First-principles data

La<sub>2</sub>Pt<sub>2</sub>O<sub>7</sub> (space group Fd-3m) | HSE06 | volume 13 Å³/atom
HfTa<sub>3</sub>Nb<sub>2</sub>Ru<sub>6</sub> (space group P4mm) | HSE06 | volume 16 Å³/atom
21R-carborundum, external pressure of 8 GPa | PET-MAD-S 1.6 (machine-learned potential) | volume 10 Å³/atom [expt.: SiC (P3m1) at ambient pressure: volume 10.34 Å³/atom (diffraction)]
Co<sub>4</sub>Ge (space group C2/c) | PBEsol | volume 11 Å³/atom
n-butane (C<sub>4</sub>H<sub>10</sub>), external pressure of 3 GPa | PET-OMAD-S+D3(BJ) (machine-learned potential) | volume 6 Å³/atom
Mo<sub>2</sub>SnS<sub>6</sub> (space group P-3m1) | rev-vdW-DF2 | volume 19 Å³/atom
Ni<sub>7</sub>Ge (space group P-6m2) | LDA | volume 10 Å³/atom
FeCo<sub>2</sub>Rh (space group Pnma) | HSE06 (remark: doubtful: it relaxed to a cell whose proportions differ from the given one's by over 8%) | volume 13 Å³/atom
C<sub>6</sub>H<sub>4</sub>ClBi<sub>3</sub> (space group P-1) | r²SCAN+D3(BJ) | volume 17 Å³/atom
Bi<sub>3</sub>NbO<sub>7</sub> (space group C222<sub>1</sub>), under biaxial strain of +1.6% in the (010) plane | PBEsol | volume 15 Å³/atom
Ni<sub>3</sub>AgCu<sub>2</sub>Au<sub>2</sub> (space group R3m) | SevenNet-0 (machine-learned potential) | volume 14 Å³/atom
Pt<sub>2</sub>Ge<sub>3</sub>Se<sub>5</sub> (space group R-3m), external pressure of 3 GPa | HSE06 | volume 19 Å³/atom
Sc4SbTe4 (space group C2/m) | HSE06 | volume 28 Å³/atom
CoAl<sub>5</sub> (space group P-62m) | r²SCAN | volume 14 Å³/atom
SrHfPb2O6 (space group P4mm) | r²SCAN | volume 15 Å³/atom
Zr<sub>3</sub>W<sub>3</sub>C<sub>5</sub> (space group Cm), under biaxial strain of +2% in the (001) plane | r²SCAN | volume 13 Å³/atom
Sc2Ni9Ga (space group P4/mmm), +1.2% biaxial strain in the (001) plane | PBEsol | volume 12 Å³/atom
beta-stannous selenide, uniaxially strained by +1% along [001] | rev-vdW-DF2 | volume 27 Å³/atom [expt.: unstrained SnSe (Fm-3m): volume 27.27 Å³/atom (diffraction)]
In<sub>3</sub>Se<sub>4</sub> (space group R-3m), external pressure of 2 GPa | BEEF-vdW | volume 26 Å³/atom
NbWGe<sub>2</sub>Si<sub>2</sub> (space group C2/m), under biaxial strain of -0.8% in the (001) plane | PET-MAD-S 1.6 (machine-learned potential) | volume 15 Å³/atom
Ba<sub>2</sub>Pt<sub>2</sub>Au<sub>2</sub>BiAsP<sub>2</sub> (space group P4mm) | r²SCAN | volume 22 Å³/atom
GaAl<sub>3</sub>AsSb<sub>3</sub> (space group P3m1), under biaxial strain of +1% in the (10-10) plane | r²SCAN | volume 28 Å³/atom
Pt4Ni3Sn (space group I4/mmm), spins alternating (110) planes | PBEsol | volume 14 Å³/atom
HfNbS<sub>4</sub> (space group P-3m1) | rVV10 | volume 21 Å³/atom
magnesium metasilicate post-perovskite (space group Cmcm) | vdW-DF | volume 9 Å³/atom [expt.: MgSiO3 (Pbca): volume 10.42 Å³/atom (diffraction)]
TiPt<sub>7</sub> (space group Fm-3m) | EAM (force field) | volume 15 Å³/atom
ScAl2GaN4 (space group Cmmm) | HSE06 | volume 9 Å³/atom
marcasite rhodium dinitride | PET-OMat-S (machine-learned potential) | volume 9 Å³/atom
Y<sub>3</sub>P<sub>2</sub>Bi (space group P-3m1) | PET-OMat-S (machine-learned potential) | volume 25 Å³/atom
Fe3CoPtNi7 (space group Pmmm), -0.5% biaxial strain in the (001) plane | HSE06 | volume 12 Å³/atom
AlGaP2Te4Se4 (space group P1), -0.5% uniaxial strain along [100] | HSE06 | volume 31 Å³/atom
Sr<sub>2</sub>RuZrO<sub>6</sub> (space group P4/mmm) | PBEsol | volume 13 Å³/atom